Calculated properties

With r²SCAN+rVV10, we obtain for PaBa2KS5 in No. 71 an electron density of states mass of 6.8 m_e, an effective density of conduction states at 300 K of 4.4e+20 per cm³, a distance to the next conduction band of 0.01 eV, a hole mass of 1.4 m_e, a hole density of states mass of 3.7 m_e and an effective density of valence states at 300 K of 1.8e+20 per cm³. Calculations on C8H12Br4Se in No. 2 with r²SCAN+rVV10 yield a theoretical least direct gap of 2.66 eV. Calculations on KCa3RhO6 in R-3c with r2SCAN yield a formation energy of -2.21 eV per atom. Calculations on TlSr2MnO5 in P4/mmm with r²SCAN+U yield a magnetic moment of 0.00 μB per atom. With r2SCAN, we obtain for AuPd3B in No. 38 a plasma frequency of 6.07 eV, a rms Fermi velocity of 7.87 ×10⁵ m/s, a resistivity times mean free path of 10.8 ×10⁻¹⁶ Ω m², a lowest plasma frequency of 5.85 eV, a highest plasma frequency of 6.23 eV and a resistivity times mean free path along best axis of 10.7 ×10⁻¹⁶ Ω m². Calculations on Li6FeVC2O14P2 in No. 6 with HSE06 yield a sizes of the largest moments within atomic spheres (Fe) of 3.45 μB and a sizes of the largest moments within atomic spheres (V) of 2.20 μB. With r²SCAN+U+rVV10, we obtain for CrSr2O3Br in No. 129 a mean Bader basin volume (Sr) of 16.4 Å³, a mean Bader basin volume (Cr) of 8.2 Å³, a mean Bader basin volume (O) of 13.6 Å³ and a mean Bader basin volume (Br) of 33.1 Å³. Calculations on ZnPdLu in No. 189 with r2SCAN yield a bulk modulus of 105 GPa. Calculations on SrPtAgAl5 in Imm2 with r2SCAN yield a formation energy of -0.54 eV per atom. With r2SCAN, we obtain for Bi4AgPd15 in No. 123 a states at the Fermi level of 0.31 per eV per atom. Calculations on Zn3Ni2Sc2 in No. 12 with r2SCAN yield a nearest neighbours (Ni–Ni) of 2.33 Å, a nearest neighbours (Ni–Zn) of 2.38 Å and a nearest neighbours (Sc–Ni) of 2.61 Å. Calculations on ZnSrBa2 in No. 99 with r2SCAN yield a quadrupole coupling size (Zn) of 3.65 MHz and a highest NQR line (Zn) of 1.10 MHz. With r2SCAN, we obtain for AlRhSrSi2 in No. 119 a bulk modulus of 101 GPa. Calculations on BiHP4O12 in No. 2 with r2SCAN yield an electron mass (at 13° from [1−11]) of 1.4 m_e, an electron mass (at 24° from [110]) of 2.0 m_e and an electron mass (at 13° from [1−1−1]) of 5.9 m_e. Calculations on PtIr2W2B5 in No. 44 with r2SCAN yield an electrons per atom (filled shells, W 5d) of 4.8, a band centre from the Fermi level (filled shells, W 5d) of -4.04 eV, an electrons per atom (filled shells, Ir 5d) of 7.8, a band centre from the Fermi level (filled shells, Ir 5d) of -4.17 eV, an electrons per atom (filled shells, Pt 5d) of 8.8 and a band centre from the Fermi level (filled shells, Pt 5d) of -4.61 eV. With r2SCAN, we obtain for GaAu5Ag4 in No. 2 a bulk modulus of 124 GPa. With r2SCAN, we obtain for Ti3ZrBa4O12 in No. 107 a mean Bader basin volume (Ba) of 20.9 Å³, a mean Bader basin volume (Zr) of 9.8 Å³, a mean Bader basin volume (Ti) of 7.1 Å³ and a mean Bader basin volume (O) of 12.7 Å³. Calculations on Nb2Mn3ZnO9 in No. 158 with r²SCAN+U yield a volume of 11.5 Å³ per atom. In experiments on it, the volume is 11.59 Å³/atom (diffraction). Calculations on Rb3Cs5Br8 in No. 166 with r2SCAN yield a r2SCAN gap without the coupling of 4.93 eV. Calculations on AlPtTb in No. 62 with r2SCAN yield an elastic constant (C11) of 169 GPa, an elastic constant (C12) of 89.3 GPa, an elastic constant (C13) of 97.5 GPa, an elastic constant (C22) of 188 GPa, an elastic constant (C23) of 96.7 GPa and an elastic constant (C33) of 173 GPa. With r²SCAN + SOC, we obtain for CoFeZr2 in No. 225 an orbital moments (spins along a, Zr) of -0.011 μB, an orbital moments (spins along a, Fe) of 0.023 μB and an orbital moments (spins along a, Co) of 0.052 μB. With r2SCAN, we obtain for Mn3TiP2 in No. 12 an electrons per atom (filled shells, Ti 3d) of 3.0, a band centre from the Fermi level (filled shells, Ti 3d) of -2.07 eV, an electrons per atom (filled shells, Mn 3d) of 5.9, a band centre from the Fermi level (filled shells, Mn 3d) of -2.48 eV, an electrons per atom (filled shells, P 3p) of 3.9 and a band centre from the Fermi level (filled shells, P 3p) of -5.09 eV. With r2SCAN, we obtain for LiAmSiO4 in P21/c a sizes of spin moments (with spin-orbit coupling, Am) of 5.27 μB. With r2SCAN, we obtain for InPd2Mg2Sc5 in No. 127 an electrons per atom (filled shells, In 5p) of 2.9 and a band centre from the Fermi level (filled shells, In 5p) of -2.03 eV. With r2SCAN, we obtain for Al3Cu2Pd in No. 123 a shear modulus of 51.0 GPa, a Young's modulus of 137 GPa, a Poisson ratio of 0.34, a density of 6.52 g/cm³, a hydrostatic bulk modulus of 144 GPa and a universal anisotropy index of 3.8. With r2SCAN, we obtain for La3Pt8Ge in R3m an electrons per atom (filled shells, Ge 4s) of 1.6, a band centre from the Fermi level (filled shells, Ge 4s) of -8.40 eV, an electrons per atom (filled shells, Ge 4p) of 2.6 and a band centre from the Fermi level (filled shells, Ge 4p) of -3.42 eV. Calculations on SnNi in No. 55 with r2SCAN yield a shear modulus of 60.4 GPa, a Young's modulus of 157 GPa, a Poisson ratio of 0.30, a density of 9.01 g/cm³, a hydrostatic bulk modulus of 130 GPa and a universal anisotropy index of 0.24. Calculations on ZnEu2Si2O7 in No. 113 with r2SCAN yield a volume of 13.7 Å³ per atom. Calculations on C2H15MgNO11S in No. 2 with HSE06 yield a theoretical least direct gap of 7.37 eV and a theoretical band gap with spin-orbit coupling of 7.35 eV. With r2SCAN, we obtain for Ti2PtIn in P4/mmm (remark: metallic, and in good metals electrons carry most of the heat) a bulk over shear modulus of 2.62, a longitudinal sound speed of 4.76 km/s, a transverse sound speed of 2.40 km/s, a mean sound speed of 2.69 km/s, a Debye temperature of 310 K and a minimum lattice thermal conductivity of 0.80 W/(m K). With r²SCAN+U+rVV10, we obtain for CrAgTl2I6 in No. 146 a mean Bader charge (Tl) of 0.62 e, a mean Bader charge (Ag) of 0.31 e, a mean Bader charge (Cr) of 1.25 e and a mean Bader charge (I) of -0.47 e. With r2SCAN, we obtain for Ga2In2Sr in No. 139 a wavelength (dip in reflectance) of 550 nm and a reflectance (dip in reflectance) of 54 %.